Calculated properties

- rhombohedral chromium tribromide: BLYP (remark: it relaxed far from the starting structure) net spin moment 0.75 μ_B/atom [experimental value: saturation moment per atom 0.75 μB]
- Zn3As2 (zinc arsenide) in P4_2/nmc, tetragonal, based on the r2SCAN crystal structure: LC-ωPBE calculated band gap Eg 4.60 eV [experimental value: Zn3As2 (I41/acd): band gap 1.0 eV]
- RbClO3 (rubidium chlorate) in R3m, rhombohedral: vdW-DF-cx atomic volume 17.4 Å³ per atom [experimental value: volume 17.51 Å³/atom (diffraction)]
- olivine LFP: PBE+U Fe spin moment 3.43 Bohr magnetons [experimental value: ordered moment 3.8 μB (olivine, for Fe, neutron diffraction)]
- LaOs4Sb12 in Im-3: r²SCAN a-axis lattice constant 9.371 angstrom [experimental value: a = 9.308 Å]
- cubic rubidium borohydride in F-43m, cubic: PBE0 bulk modulus B 13 GPa [experimental value: RbBH4 (Fm-3m): bulk modulus 14.5 GPa]
- tetragonal bismuth oxide bromide: HSE06 calculated band gap Eg 3.27 eV [experimental value: band gap 2.7 eV (matlockite, indirect, approximate value)]
- cubic tantalum nitride: r²SCAN heat of formation -0.96 eV atom⁻¹ [experimental value: TaN (phase not stated): formation enthalpy -252.4 kJ/mol (298 K)]
- KEuGeS4 in P2_1, monoclinic, structure relaxed with r2SCAN+rVV10: PBEsol with Hubbard-I f levels calculated band gap Eg 1.10 eV [experimental value: band gap 1.71 eV (monoclinic)]
- rock-salt samarium monotelluride in Fm-3m, cubic, explicit 4f valence electrons: revPBE compressional wave velocity vp 3.07 km s⁻¹, shear sound velocity 1.86 km s⁻¹, Debye temperature θD 181 K [experimental value: Debye temperature 151 K (NaCl type, 298 K, diffraction, X-ray Debye-Waller factors)]
- fluorapatite (calcium fluoride phosphate): HSE06 atomic volume 12.6 Å³ per atom [experimental value: volume 12.55 Å³/atom (diffraction)]
- B3 aluminum phosphide: revPBE+D3 elastic modulus C33 133 GPa, elastic modulus C44 62.3 GPa, elastic modulus C66 62.3 GPa
- manganese aluminate spinel in Fd-3m, cubic: revPBE (remark: in its own antiferromagnetic order) net spin moment 0.00 μ_B/atom
- Ba3NiTa2O9 (barium nickel tantalate) in P-3m1, trigonal: revPBE heat of formation -2.55 eV atom⁻¹
- KTP-type potassium titanyl arsenate: r2SCAN+D3 (remark: of the electrons alone, at long wavelengths) refractive index n 1.88, birefringence Δn 0.119 [experimental value: size of the birefringence 0.0863 (at 1064 nm)]
- SrCd2Sb2 in P-3m1, trigonal, structure relaxed with r2SCAN+rVV10: DD-r2SCANH (remark: without spin–orbit coupling, which may invert its bands) calculated band gap Eg 0.70 eV